Calculated properties

GeIn4STe6 (space group P-3m1, #164) by OFR2 → calculated band gap 0.00 eV
SnTa3C (space group Cmcm, #63) by PBEsol → formation energy -0.35 eV per atom
Co4FeV3 (space group I4/mmm, #139) by MACE-MPA-0 (machine-learned potential) → elastic Debye temperature 400.0 K
SiP2O7 (space group P6_3/m, #176), biaxial ε∥ = +1%, (0001) plane by PBEsol → lowest optical phonon at the zone centre (negative if imaginary) 95.79 cm⁻¹, mean electronic relative permittivity 2.613, long-wavelength refractive index (mean over directions) 1.617, birefringence (extraordinary less ordinary index) -0.002
Na2Ge2Se5 (space group P2_1/c, #14) by r²SCAN → mean electron effective mass 0.36 electron masses
Ga8Ni3CoCa4 (space group Cm, #8) by HSEsol → density of states within about 0.4 eV of the Fermi level 0.396 states/eV per atom
ordered Sr0.2Ca0.8Ag (space group P4/mmm, #123), (001) in-plane biaxial strain of +1%, no out-of-plane cell relaxation by PBEsol → calculated band gap 0.00 eV
NiPtCo3Fe5 (space group P4mm, #99), uniaxial [110] strain of -1.5%, laterally clamped by PBEsol → density of states within about 0.2 eV of the Fermi level 0.871 states/eV per atom, spin polarisation near the Fermi level -59.20 %, largest spin moment on one atom 2.691 μB, energy relative to the unstrained cell 2.648 meV/atom, uniaxial stress, positive in tension -4.844 GPa
MoW4Ta2 (space group R-3m, #166) by PET-OMat-S (machine-learned potential) → lowest optical phonon at the zone centre (negative if imaginary) 128.2 cm⁻¹
Nb2WCo4Pt (space group Pmmm) by r²SCAN → density 12.55 g/cm³, mean distance to the nearest neighbour 2.573 Å, lattice constant a 3.727 Å, lattice constant b 3.800 Å, lattice constant c 7.481 Å, mean distance from the Pt site to its 12 nearest neighbours 2.719 Å
Ti2ZrBa3O9 (space group Cmmm, #65), at 6 GPa by vdW-DF3-opt1 → mean electron effective mass 0.60 electron masses
InLu3C (space group Pm-3m, #221) by PBEsol → volume 21.0 Å³ per atom
Mg4MnCd3S4Te4 (space group Cm), +4.5% uniaxial strain along [010] by TPSSh → calculated band gap 2.11 eV
NbCrSr2O6 (space group C2/m, #12), collinear AFM, moments changing sign from one (001) plane to the next by HSE06 → calculated band gap 3.73 eV [experiment: NbCrSr2O6 (Fm-3m): band gap = 2.36 eV (diffuse reflectance)]
MnLiN (space group Pmn2_1, #31), same cell size and shape as LiFeN by PBEsol+DMFT → largest lasting moment of a d shell in the paramagnet 1.172 μB, largest instantaneous moment of a d shell 2.291 μB, mass enhancement of the quasiparticles 2.968
GaSeS (space group P-1, #2) by LDA → mean electron effective mass 0.17 electron masses
NaBiTi2O6 (space group P4mm) by MACE-MPA-0 (machine-learned potential) (remark: doubtful: it relaxed to a cell whose proportions differ from the given one's by over 8%; without LO-TO splitting) → highest zone-center phonon frequency 785 cm⁻¹
SbOI (space group P4/nmm, #129) by mTASK → median energy of the optical transitions 5.543 eV
V5Hf (space group P2/m, #10), same cell size and shape as TiV5 by LDA → density of states within about 0.2 eV of the Fermi level 1.635 states/eV per atom
Zn4SbP3I4 (space group Cm, #8) by PBEsol0 → calculated smallest direct gap 1.188 eV
Si4CSn3 (space group Cm, #8) by BEEF-vdW → formation energy 0.40 eV per atom
PtFe2V3 (space group P3m1, #156), same cell size and shape as Mn3Fe2Pt by OFR2 → density of states within about 0.2 eV of the Fermi level 1.296 states/eV per atom
Ti3TaTl2C2 (space group P3m1), at 4.5 GPa by HSE06 → density of states within about 0.2 eV of the Fermi level 0.246 states/eV per atom
Bi2ZnTe (space group R3m, #160) by rev-vdW-DF2 → lowest optical phonon at the zone centre (negative if imaginary) 23.07 cm⁻¹